Computed values

crystal	symmetry	system	experimental value	method	remark	result
ordered In₂S₁.₅Te₁.₅	C2/m, monoclinic	at 3 GPa	-	r2SCAN+D3(BJ)	doubtful: the result may have an error that comes from the set-up or the analysis	mean first-shell distance ⟨R⟩ for the In site 2.753 Å
PbSiP₂	P3m1, trigonal	-	-	DFT (PBEsol)	-	E_form 0.1 eV/atom
ordered SnGe₁.₅Si₀.₅N₄	Cm, monoclinic	-	-	DFT (PBEsol)	-	computed VBM–CBM gap 1.1 eV
BiSbSeTe2	-	sheet, +3.2% uniaxial strain in its plane, at right angles to a shortest lattice vector	-	DFT (PBEsol)	-	CBM depth below vacuum 4.9 eV
ordered Ba₀.₅Ca₀.₅TiO₃	Imm2, orthorhombic	+2% biaxial strain in the (100) plane, other dimensions held	-	CHGNet 0.3.0 (machine-learned potential)	-	ΔE vs. the undeformed cell 8.185 meV per atom; mean in-plane normal stress in the tension-positive convention 4.797 GPa
Ge3HfSn2O9	P4mm	-	-	DFT-LDA	-	hole effective mass (harmonic mean over directions) 1.532 m0
ReAg2Cl6	R-3	-	-	rVV10	not the ground state; without LO-TO splitting	highest phonon wavenumber at q = 0 (without LO–TO splitting) 328 cm⁻¹
CSi₃	P3m1, trigonal	-2.4% uniaxial strain along [0001]	-	PET-OMAD-S (machine-learned potential)	-	volume per atom 14 Å³/atom
Ga₆PAs₂Sb₃	P3m1, trigonal	on the lattice of In6PAs2Sb3	-	DFT (PBEsol)	-	lowest zone-centre optic mode frequency (negative when imaginary) 31.68 cm⁻¹
Ag4CuNiSn2	Pm	-3.6% biaxial strain in the (001) plane	-	MACE-MPA-0 (machine-learned potential)	-	volume per atom 17 Å³/atom
BaZnVO₄	I4mm, tetragonal	-	-	DFT-LDA	-	E_form -2.3 eV/atom
trigonal GeSb₄Te₇	-	+2.4% biaxial strain in the (0001) plane, other dimensions held	-	HSE03	-	computed minimum direct band gap 0.450 eV
Sr₂MgWO₆	P4/mcc, tetragonal	-	-	PET-MAD-S 1.6+D3(BJ) (machine-learned potential)	-	largest normal-mode wavenumber at the simulation cell's Brillouin-zone center 876.2 cm⁻¹; ΔE relative to the I4/m configuration 109.2 meV per atom
ordered Ge₀.₅Si₀.₅ZrO₄	Cmmm, orthorhombic	Cmm2 order with 80% unlike pairs	-	DFT (PBE)	-	volume per atom 11 Å³/atom
ordered Na₀.₅Li₀.₅BiO₃	R3, rhombohedral	on the lattice of NaLiNb2O6	-	DFT (PBE)	-	lowest zone-centre optic mode frequency (negative when imaginary) 158.1 cm⁻¹
ordered Ge₀.₅Sn₀.₅Se₀.₅Te₀.₅	P6̄m2, hexagonal	-	-	r2SCAN+D3(BJ)	-	E_form -0.1 eV/atom
AsGa₄AlN₆	P3m1, trigonal	-	-	PET-MAD-S 1.6 (machine-learned potential)	-	lowest zone-centre optic mode frequency (negative when imaginary) -31.94 cm⁻¹
tetragonal TaRu	-	-	-	DFT-LDA	-	D(E) averaged from about 0.2 eV below to about 0.2 eV above E_F 0.962 states/eV per atom; mean magnitude of the group velocity on the Fermi surface 5.204 10⁵ m/s
PbHfO₃	Amm2, orthorhombic	-	-	DFT (PBE)	-	structural energy difference relative to the Pm3̄m form -26.86 meV per atom
Ga2PAs	Pmc21	+2.4% uniaxial strain along [010]	unstrained GaP0.5As0.5 (alloy, F-43m): band gap = 2.05 eV	HSE06@PBE	-	computed VBM–CBM gap 1.4 eV
ScAl3O6	Cm	+3.6% biaxial strain in the (100) plane, other dimensions held	-	DFT (PBEsol)	-	hole effective mass (harmonic mean over directions) 3.222 m0; ΔE vs. the undeformed cell 33.17 meV per atom; mean in-plane normal stress in the tension-positive convention 13.54 GPa
ordered W₀.₅Mo₀.₅O₃	P4mm, tetragonal	-0.8% biaxial strain in the (001) plane	-	HSE06@PBE	-	computed VBM–CBM gap 1.8 eV
ordered CdS₀.₅Se₀.₅	R3m, rhombohedral	-	-	PW91	-	elastic tensor component C33 83.83 GPa; elastic tensor component C44 13.32 GPa; Poisson's ratio from the Hill-averaged bulk and shear moduli 0.361; v_L (polycrystal) 3.802 km s⁻¹; polycrystalline transverse sound velocity 1.771 km s⁻¹; Debye temperature from elastic wave velocities 195.8 K
WMo7N8	P3m1	-	-	DFT (PBE)	-	D(E) averaged from about 0.4 eV below to about 0.4 eV above E_F 0.405 states/eV per atom
ordered W₀.₈Mo₀.₂	R3̄m, rhombohedral	+2% biaxial strain in the (0001) plane	-	rSCAN	-	computed VBM–CBM gap 0.0 eV
NbReSSe₃	P3m1, trigonal	-	-	rev-vdW-DF2	-	D(E) averaged from about 0.2 eV below to about 0.2 eV above E_F 0.783 states/eV per atom
lithium niobate-type MgTiO₃	-	-	MgTiO3 (R-3): highest zone-centre phonon = 714 cm⁻¹ (powder, 293 K, Raman spectroscopy)	DFT (PBE)	without LO-TO splitting	highest phonon wavenumber at q = 0 (without LO–TO splitting) 763 cm⁻¹
LaRu₃GeSi	P6₃/mmc, hexagonal	-	-	DFT (PBEsol)	-	E_form -0.5 eV/atom
Y₄As₂S₃	P6̄m2, hexagonal	-	-	MACE-MPA-0+D3(BJ) (machine-learned potential)	without LO-TO splitting	highest phonon wavenumber at q = 0 (without LO–TO splitting) 356 cm⁻¹
Sn₂TiBiO₆	Fm3̄m, cubic	-	-	r2SCAN meta-GGA	-	D(E) averaged from about 0.2 eV below to about 0.2 eV above E_F 0.192 states/eV per atom
PbCdSeTe	R3m, rhombohedral	-	-	MACE-MPA-0 (machine-learned potential)	-	E_form -0.4 eV/atom
Lu₂YSc₃O₉	P3m1, trigonal	-1.5% biaxial strain in the (0001) plane	-	AM05	-	effective mass of electrons 1.33 m0